Computed values

crystal  symmetry  system  method  remark  result  observed
AlBP2  R3m, no. 160  -  mBEEF  -  volume per atom 15.9 Å^3/atom  -
SnGe  Imm2, no. 44  [010], [100] shear strain component = +1.12%  PET-MAD-S 1.6+D3(BJ) (machine-learned potential)  without LO-TO splitting  top zone-centre optical mode 250 cm^-1  -
SnS2  Fd-3m, no. 227  -  r2SCAN+D3(BJ)  without LO-TO splitting  top zone-centre optical mode 326 cm^-1  SnS2 (P-3m1): highest zone-centre phonon = 339 cm⁻¹ (single crystal, room-temperature far-infrared reflectivity)
Y2Rh3Al  R-3m, no. 166  -  PET-OMat-S (machine-learned potential)  -  isotropic shear modulus μ (Hill approximation) 49.98 GPa; isotropic Young's modulus in the Voigt–Reuss–Hill (VRH) scheme 132.0 GPa; c11 210.6 GPa; c12 58.35 GPa; c13 83.16 GPa; c33 239.0 GPa  -
Ti2NbMoSi4  Pmm2, no. 25  -  rSCAN  doubtful: it includes the strain energy of another functional's geometry  formation energy per atom -0.35 eV per atom  -
CuHg2BS4  I-4  -  DFT (PBEsol)  -  isotropic shear modulus μ (Hill approximation) 29.66 GPa; isotropic Young's modulus in the Voigt–Reuss–Hill (VRH) scheme 79.65 GPa; c11 115.4 GPa; c12 73.70 GPa; c13 71.12 GPa  -
RbCrS2  R3m, no. 160  +1% isotropic strain within the (10-10) plane  SevenNet-l3i5 (machine-learned potential)  -  volume per atom 22.2 Å^3/atom  -
Sn2Zn2Se3Te  Cm  -  PET-OMAD-S (machine-learned potential)  -  isotropic shear modulus μ (Hill approximation) 15.27 GPa; isotropic Young's modulus in the Voigt–Reuss–Hill (VRH) scheme 40.27 GPa; Poisson's ratio (Voigt–Reuss–Hill average) 0.319; isotropic aggregate VP 3.200 km/s; vt (polycrystal) 1.651 km/s; ΘD (elastic) 183.1 K  -
La2Zn2I  P-6m2, no. 187  -  SCAN  -  electronic density of states near the Fermi level (within about 0.2 eV) 0.995 states/eV per atom  -
L12 ZrRh3  Pm-3m, no. 221  +2.4% isotropic strain within the (111) plane  HSE03  without LO-TO splitting  top zone-centre optical mode 213 cm^-1  -
RbNaCdSnCl6  R3  -  r2SCAN meta-GGA  -  electron effective mass 0.53 m0  -
TiWS2Te2  P-6m2, no. 187  -1% strain applied along the [11-20] axis  HSEsol  -  highest spin magnetic moment among all atomic sites 0.054 Bohr magnetons  -